Computed values

Formula  Symmetry  Case  Method  Remark  Result  experiment
hafnium orthosilicate (HfSiO₄)  I4₁/amd  at 12 GPa  PET-OMAD-S (machine-learned potential)  -  mean atomic volume 10.2 Å3/atom  HfSiO4 (I41/amd) at ambient pressure: volume 10.73 Å³/atom (diffraction)
NbRuRhAl  P4mm  -  LDA  -  density of electronic states g(E) within roughly 0.2 eV on either side of the Fermi level 0.654 states/eV per atom; average Fermi velocity 3.959 10⁵ m/s  -
ordered Rb₀.₅K₀.₅F  P4/mmm  -  PBEsol  -  bulk modulus 31 GPa  -
rock-salt tantalum monocarbide  -  at 7.5 GPa  PBEsol  -  mean atomic volume 10.7 Å3/atom  TaC (Fm-3m) at ambient pressure: volume 11.04 Å³/atom (diffraction)
MoHf₃N₄  P6̄m2  -  SevenNet-0 (machine-learned potential)  -  G_VRH 83.23 GPa; modulus of elasticity (Hill average) 225.9 GPa; elastic modulus C11 340.2 GPa; elastic modulus C12 195.5 GPa; elastic modulus C13 213.6 GPa; elastic modulus C33 487.7 GPa  -
ruthenium metal (Ru)  -  -  PET-OMAD-S (machine-learned potential)  without LO-TO splitting  highest Γ-point phonon frequency 254 cm⁻¹  -
rock-salt scandium mononitride  Fm3̄m  -  MACE-MPA-0 (machine-learned potential)  -  mean atomic volume 11.5 Å3/atom  volume 11.39 Å³/atom (diffraction)
rhombohedral perovskite potassium niobium oxide  -  +0.5% uniaxial strain along [0001]  PET-OMAD-S (machine-learned potential)  -  mean atomic volume 12.9 Å3/atom  unstrained KNbO3 (P4mm): volume 12.98 Å³/atom (diffraction)
YNaSe₂  R3̄m  on the lattice of NaYS2  HSE06@PBE  -  computed smallest direct gap 3.534 eV  -
zinc aluminate spinel  Fd3̄m  -  GLLB-SC  -  computed VBM–CBM gap 6.74 eV  -
titanium monocarbide (TiC)  Fm3̄m  on the lattice of ZrC  PBE  -  density of electronic states g(E) within roughly 0.2 eV on either side of the Fermi level 0.182 states/eV per atom; average Fermi velocity 5.241 10⁵ m/s  -
β-elemental tin  -  +0.8% biaxial strain in the (001) plane  PBEsol  without LO-TO splitting  highest Γ-point phonon frequency 128 cm⁻¹  unstrained Sn (beta-Sn, body-centred tetragonal, I41/amd): highest zone-centre phonon 125.1 cm⁻¹ (300 K, Raman scattering)
gallium(III) arsenide (GaAs)  -  -3% biaxial strain in the (001) plane  PW91  -  computed smallest direct gap 0.545 eV  unstrained GaAs (zincblende, F-43m): band gap 1.42 eV (298 K)
SnAgPd₂  P6̄m2  -  PBEsol  -  elastic modulus C44 51.86 GPa; orientationally averaged unscreened plasma frequency 5.788 eV; Drude plasma frequency for light polarized in the basal plane 6.188 eV; Drude plasma energy ħω_p along the c axis 4.893 eV; orientation-averaged ρλ product 12.54 10⁻¹⁶ Ω m²; product of resistivity and electron mean free path in the ab plane 11.35 10⁻¹⁶ Ω m²  -
L12 HfAl3  Pm-3m  -  PET-OMAD-S (machine-learned potential)  without LO-TO splitting  highest Γ-point phonon frequency 305 cm⁻¹  -
bcc elemental rubidium  -  -  PBEsol  -  mean atomic volume 86.2 Å3/atom  volume 88.56 Å³/atom (90 K, diffraction)